DFT results

[BEEF-vdW] cubic NiS2: cell length a = 5.715 Å [lab value: a = 5.687 Å]
[r2SCANh] cubic BaZrO3 (Pm-3m): highest Γ-point phonon frequency including LO-TO splitting = 700 cm⁻¹
[HSE06+D3] γ-CuI: highest Γ-point phonon frequency including LO-TO splitting = 160 cm⁻¹, ω_LO(q → 0) = 160 cm⁻¹ [lab value: zone-centre LO phonon = 151 cm⁻¹ (zincblende, 40 K)]
[r2SCANh] CrC6O6 (Pnma): calculated minimum direct band gap = 4.63 eV
[r2SCAN0] FeTe2O5Br (P21/c): Θ_D = 250 K
[revTPSS] CsVO3 (Pbcm): formation energy = -2.32 eV per atom
[HSE06 with spin-orbit coupling] PtS (P42/mmc), on the r2SCAN structure: calculated minimum direct band gap = 1.66 eV [lab value: band gap = 0.64 eV (thermal gap)]
[MS2] Cr5Ge3 (I4/mcm) (remark: in its own antiferromagnetic order): magnetic moment per atom = 0.00 Bohr magnetons per atom
[revPBE+D3] α-Sn (remark: without LO-TO splitting): highest phonon wavenumber at q = 0 (without LO–TO splitting) = 185 cm⁻¹ [lab value: Sn (diamond cubic (alpha-Sn), Fd-3m): highest zone-centre phonon = 198 cm⁻¹ (film, 300 K, Raman spectroscopy)]
[optB86b-vdW] CsCl-type HfRh: formation energy = -0.84 eV per atom [lab value: formation enthalpy = -192 kJ/mol (give or take 0.023)]
[r2SCAN0] B1 SrSe: B_0 = 46 GPa [lab value: bulk modulus = 45 GPa]
[rVV10] high-temperature Ru2Ge3: formation energy = -0.25 eV per atom
[MACE-MPA-0 (a learned potential that was trained on PBE), at its own relaxed structure and not DFT's] orthorhombic Cr7C3: formation energy = -0.10 eV per atom [lab value: formation enthalpy = -149.2 kJ/mol (298 K, adiabatic oxygen combustion calorimetry)]
[DFT (LDA)] CsCl-type LaAg (Pm-3m): G_iso = 14.1 GPa, isotropic modulus of elasticity E = 39.5 GPa, Poisson's ratio of a randomly oriented polycrystal = 0.399, C11 = 73.0 GPa, C12 = 60.7 GPa, C13 = 60.7 GPa [lab value: C11 = 60.3 GPa (270 K, elastic constant measurement), C12 = 43.2 GPa (270 K, elastic constant measurement)]
[RPA] MnNi (P4/mmm), on the r2SCAN structure: cohesive energy (E_c) = 3.54 eV per atom
[revTPSS] NdFeO3 (Pnma): volume per atom = 11.8 Å3/atom [lab value: volume = 11.82 Å³/atom (293 K, diffraction)]